Li6MnO4 (space group P42/nmc, no. 137) by PBE+U -> largest atomic spin magnetic moment 4.500 μ_B
Ba3CrF10 (space group Cmcm, no. 63) by PBE+U -> largest atomic spin magnetic moment 2.140 μ_B
Cr2Te3 (chromium(III) telluride) (space group R-3, no. 148), +1.2% strain applied along the [0001] axis by DFT-LDA -> largest atomic spin magnetic moment 2.507 μ_B, E_strained − E_unstrained 0.463 meV atom⁻¹, stress along the uniaxial loading direction (positive for tension) 0.607 GPa [experiment: unstrained Cr2Te3 (P-31c): ordered moment = 2.1 μB (for Cr, neutron diffraction)]
NbTi2SnO8 (space group Imm2, no. 44) by GGA-PBE -> largest atomic spin magnetic moment 0.078 μ_B
Y2MoCrO7 (space group Imma, no. 74) by PBE+U -> largest atomic spin magnetic moment 2.980 μ_B
BaCrO2 (space group P4/mmm), -3% biaxial strain in the (001) plane, other dimensions held by GGA-PBE -> largest atomic spin magnetic moment 2.571 μ_B, E_strained − E_unstrained 26.11 meV atom⁻¹, average in-plane stress (tensile positive) -8.904 GPa
Tl2NiGaF7 (space group Imma, no. 74) by r²SCAN -> largest atomic spin magnetic moment 1.780 μ_B
LiMnO2 (lithium manganese(III) oxide) (space group P2/c, no. 13), shear strain of +1.5% between the [001] and [010] directions by GGA-PBE -> largest atomic spin magnetic moment 3.444 μ_B, E_strained − E_unstrained 0.391 meV atom⁻¹, shear stress σs 0.877 GPa [experiment: LiMnO2 (Pmmn): ordered moment = 3.69 μB (for Mn, at 11 K, by neutron diffraction, on a powder)]
MnNiZn2Te4 (space group Pmm2), +2% biaxial strain in the (001) plane by GGA-PBE (remark: doubtful) -> largest atomic spin magnetic moment 4.058 μ_B, E_strained − E_unstrained 2.917 meV atom⁻¹, average in-plane stress (tensile positive) 0.850 GPa
MnCr2O4 (space group F-43m), +2% biaxial strain in the (001) plane by DFT-LDA -> largest atomic spin magnetic moment 4.274 μ_B
LiMnTaO4 (space group P4322, no. 95) by r²SCAN -> largest atomic spin magnetic moment 4.480 μ_B
LiSrVO4 (space group Cmcm) by r²SCAN -> largest atomic spin magnetic moment 0.000 μ_B
LiAuReCl6 (space group R3, no. 146) by DFT-LDA -> largest atomic spin magnetic moment 0.002 μ_B
CrGeTe3 (chromium germanium telluride), two-dimensional crystal, isotropic in-plane strain of +2.4% by r²SCAN -> largest atomic spin magnetic moment 3.001 μ_B
Li2CoMn3O8 (space group R3m, no. 160), ε_biax = +1% in the (0001) plane by HSEsol -> largest atomic spin magnetic moment 2.969 μ_B
FePtGe2 (space group P21, no. 4), ε_biax = -1.2% in the (001) plane by r²SCAN -> largest atomic spin magnetic moment 2.367 μ_B
Pb2TiTaO6 (space group P4/mmm, no. 123), +1.6% strain along [110], no Poisson relaxation by GGA-PBEsol (remark: doubtful) -> largest atomic spin magnetic moment 0.000 μ_B
Hf2ZrVO8 (space group Cmmm), -2.4% biaxial strain in the (001) plane by HSE -> largest atomic spin magnetic moment 0.988 μ_B
CrScF5 (space group Immm) by RPBE -> largest atomic spin magnetic moment 3.737 μ_B
CdMnSe2 (space group Pm, no. 6), ε_biax = +3% in the (100) plane by GGA-PBEsol -> largest atomic spin magnetic moment 4.069 μ_B, E_strained − E_unstrained 11.59 meV atom⁻¹, average in-plane stress (tensile positive) 2.460 GPa
H4CuO2Cl2 (space group C2/m, no. 12) by r²SCAN (remark: not the ground state) -> largest atomic spin magnetic moment 0.670 μ_B
CaNiBO4 (space group Ccc2) by r²SCAN -> largest atomic spin magnetic moment 1.850 μ_B
Li2CuO2 (lithium cuprate) (space group Immm, no. 71) by HSEsol -> largest atomic spin magnetic moment 0.697 μ_B [experiment: ordered moment = 0.963 μB (orthorhombic Immm, single crystal, for Cu, 2 K, single-crystal neutron diffraction)]
La2ScFeO6 (space group R-3), at 5 GPa by r²SCAN (remark: doubtful: the run may have ended in a false, metastable or unconverged electronic or spin state) -> largest atomic spin magnetic moment 2.724 μ_B
Ag2Cr5Ge4O14 (space group P1, no. 1) by PBE+U -> largest atomic spin magnetic moment 3.710 μ_B
Y2Cr5Mn (space group R3m) by GGA-PBE -> largest atomic spin magnetic moment 0.000 μ_B
LiMn2F5 (space group Cmcm, no. 63) by PBE+U -> largest atomic spin magnetic moment 4.680 μ_B
CrSiTe3 (chromium silicon telluride), two-dimensional crystal, isotropic in-plane strain of +1% by HSE -> largest atomic spin magnetic moment 3.438 μ_B
CuFeC2O6 (space group R-3, no. 148) by PBE0 -> largest atomic spin magnetic moment 4.055 μ_B
Mn (manganese) (space group Im-3m, no. 229), under an applied pressure of 6 GPa by GGA-PBEsol (remark: doubtful) -> largest atomic spin magnetic moment 0.592 μ_B [experiment: Mn (I-43m) at ambient pressure: ordered moment = 0.6 μB (for Mn)]
FeZn3Si2O8 (space group P21/c, no. 14) by r²SCAN -> largest atomic spin magnetic moment 3.650 μ_B
Cs4CuMnF8 (space group I4/mcm) by r²SCAN -> largest atomic spin magnetic moment 4.620 μ_B